| Compound | Space group | Case | Theory | Remark | Result | lab value |
|---|---|---|---|---|---|---|
| In2GaAsSb2 | Pmn2_1 | - | r2SCANh | doubtful | calculated electronic band gap 0.2 eV | - |
| ordered Sn0.5Si0.5O2 | Cmmm | -0.5% uniaxial strain along [100] | DFT-PBE | - | distance from silicon to the furthest atom in its first coordination sphere 1.884 Å; mean transverse strain ε_trans 0.107 % | - |
| VSSe | - | sheet | DFT-PBE | - | mean nearest-neighbour (NN) spacing 2.402 Å; separation of the outermost nuclei along the surface normal 3.251 Å; a-axis lattice constant 3.262 Å; b lattice parameter 5.670 Å; mean V-site bond distance (CN = 6) 2.426 Å | - |
| Na3Cl2F | I4/mmm | - | MS2 | - | average volume per atom 19 Å^3/atom | - |
| alpha-quartz GeO2 | P3_221 | +0.75% uniaxial strain along [1-100] | WC | - | electron effective mass 0.40 m_e | - |
| ordered Mg0.125Zn0.875O | Pm | - | r2SCAN+D3(BJ) | - | hole effective mass (harmonic mean over directions) 0.662 m_e | - |
| Ti4Co5Ni | P4/mmm | - | optB88-vdW | - | density of electronic states g(E) within roughly 0.2 eV on either side of the Fermi level 1.097 states/eV per atom; electron spin polarization in an energy window around E_F -5.57 %; largest local spin magnetic moment μ_spin 0.182 μB | - |
| TaNb2WC2 | P3m1 | P3m1 order with 40% unlike pairs | MS2 | - | density of electronic states g(E) within roughly 0.4 eV on either side of the Fermi level 0.346 states/eV per atom | - |
| CaSO4 | F-43m | - | DFT-PBE | - | average volume per atom 26 Å^3/atom | CaSO4 (Cmcm): volume 12.73 Å³/atom (diffraction) |
| FeCo4 | C2/m | - | optB88-vdW | - | density of electronic states g(E) within roughly 0.2 eV on either side of the Fermi level 1.023 states/eV per atom; electron spin polarization in an energy window around E_F -61.86 %; largest local spin magnetic moment μ_spin 2.534 μB | - |
| protoenstatite (MgSiO3) | - | -1.5% biaxial strain in the (010) plane | DFT (LDA) | - | electron effective mass 0.44 m_e | - |
| Li3SrGaTe4 | P-43m | - | DFT-PBE | - | hole effective mass (harmonic mean over directions) 0.875 m_e; VRH shear modulus G 9.25 GPa; E_VRH 25.03 GPa; second-order elastic constant C11 44.05 GPa; second-order elastic constant C12 20.51 GPa | - |
| hcp Ir | P63/mmc | - | GFN1-xTB (tight binding) | - | lowest optical phonon frequency at Γ (imaginary shown as negative) 61.46 cm-1 | - |
| Ti3AlC2 MAX phase | - | -1.5% uniaxial strain along [0001] | PET-MAD-S 1.6 (machine-learned potential) | - | E_strain 2.559 meV/atom; uniaxial normal stress (compression negative) -4.271 GPa | - |
| YSc2In2N5 | Imm2 | +1% biaxial strain in the (001) plane | DFT-r2SCAN | - | distance from scandium to the furthest atom in its first coordination sphere 2.364 Å; out-of-plane strain normal to (001) -0.521 % | - |
| LiCl | P6_3mc | - | DFT-PBEsol | - | average volume per atom 20 Å^3/atom | LiCl (Fm-3m): volume 17.00 Å³/atom (diffraction) |